Computed values

formula & symmetry & case & theory & remark & result & experimental value \\
\hline
MnRhP4(110) surface & P2/m, #10 & slab thickness = 9.7 Å & DFT-PBEsol & doubtful: it includes the strain energy of another functional's geometry & surface energy per unit area 1.7 J m-2 & - \\
Pd2PtNi5 & P4/mmm, #123 & Fe_Pd, doped with 25% iron & vdW-DF-cx & - & near-Fermi-level density of states (DOS, window half-width ≈ 0.4 eV) 1.343 states/eV per atom; spin polarisation of the electronic states near the Fermi level -48.89 %; total magnetic moment per cell 10.66 μB; largest single-site spin moment (m_max) 2.845 μB & - \\
TiTa3C3 & R3m, #160 & Nb_Ta (site 1 of 3), 1/12 substitution & DFT (LDA) & - & a 3.073 Å; cell parameter along the c axis 29.79 Å; average of the 6 shortest interatomic distances from the doping site 2.224 Å; relative change in mean atomic volume 0.074 % & - \\
Ga2Al4AsP2Sb3 & Pm & - & DFT-PBEsol & - & density 4.177 g/cm³; mean nearest-neighbour distance 2.474 Å; a 7.134 Å; cell parameter along the b axis 4.123 Å; cell parameter along the c axis 10.13 Å; cell angle beta (conventional cell) 90.01 ° & - \\
ZrTiGe2Si2(110) surface & F222, #22 & slab thickness = 11.0 Å & DFT-PBE & - & near-Fermi-level density of states (DOS, window half-width ≈ 0.2 eV) 0.495 states/eV per atom & - \\
Ga3Al2As4Sb & Cm, #8 & - & HSE06+D3(BJ) & - & calculated largest gap near E_F 0.494 eV; calculated highest occupied to lowest unoccupied eigenvalue gap 0.494 eV & - \\
Ni (nickel) & - & (110) face, slab thickness = 8.7 Å & MEAM (force field) & - & surface energy per unit area 2.2 J m-2 & Ni (Fm-3m): mean surface energy 1.94 J/m² (at melting point, in vacuum, zero creep) \\
SnSiGe2 & P-4m2, #115 & - & PET-OMAD-S (machine-learned potential) & - & Debye temperature derived from elastic moduli 276.0 K & - \\
MnP2SnS6 & C2 & - & rev-vdW-DF2 & - & net magnetization 0.5 μB/atom & - \\
TaW2 & Fmmm & (010) surface, 6.9 Å film & DFT-PBE & - & surface energy per unit area 3.1 J m-2 & - \\
InAl4P3As2 & Cm, #8 & neutral Va_P (next to 3 Al and 1 In), 30 atoms per supercell, pure elements as reference & DFT (r2SCAN) & - & formation energy E_f 4.2 eV & - \\
In2TeSe & R3m & - & rev-vdW-DF2 & - & ΔE_f -0.4 eV per atom & - \\
B1 indium mononitride(001) surface & - & slab thickness = 11.8 Å & PW91 & - & WF 4.4 eV & - \\
InAlN2 & P3m1, #156 & C_N (site 4 of 6), 1/18 substitution & DFT-PBE & - & a 3.336 Å; cell parameter along the c axis 16.56 Å; average of the 4 shortest interatomic distances from the doping site 2.146 Å; relative change in mean atomic volume 0.301 % & - \\
GeSiO4(100) surface & P-421m, #113 & slab thickness = 8.7 Å & DFT-PBEsol & - & EA 5.6 eV & - \\
alpha-quartz germanium(IV) oxide(0001) surface & - & slab thickness = 9.5 Å & SCAN & - & calculated bandgap energy 4.1 eV & bulk GeO2 (hexagonal, quartz type, P3121): band gap 6.6 eV \\
Tl2O & - & sheet & DFT-PBEsol & - & EA 4.1 eV & - \\
GeBi2Te4 & R3m, #160 & freestanding sheet, 1-layer-thick film & hybrid DFT (HSE06) & doubtful: the step to a band edge, which was taken from another method's bands, may not hold here & calculated bandgap energy 0.6 eV & bulk GeBi2Te4 (R-3m): band gap 0.2 eV (0 K) \\
LiNbO3 & - & (0001) film, about 9 Å thick, with Na for the outermost Li & DFT-PBE & - & VBM depth below vacuum 4.8 eV & - \\
HfZr4C2N3 & Cm & - & DFT-PBEsol & - & near-Fermi-level density of states (DOS, window half-width ≈ 0.4 eV) 0.248 states/eV per atom & - \\
Co3Ag & Pm-3m, #221 & - & DFT-PBEsol & - & net magnetization 1.3 μB/atom & - \\
HfNbAlC(10-10) surface & P-3m1, #164 & slab thickness = 13.9 Å & DFT (r2SCAN) & - & near-Fermi-level density of states (DOS, window half-width ≈ 0.2 eV) 0.491 states/eV per atom & - \\
diamond cubic Si & Fd-3m & (111) surface, 12.6 Å film, hydrogen-capped & HSEsol & - & calculated bandgap energy 1.5 eV & bulk Si (diamond cubic, Fd-3m): band gap 1.12 eV (300 K, absorptance spectroscopy with Tauc analysis) \\
defect chalcopyrite zinc gallium sulfide & - & Pb_Ga (site 1 of 2), 1/10 substitution & DFT-PBEsol & - & total magnetic moment per cell 1 μB; largest single-site spin moment (m_max) 0.116 μB & - \\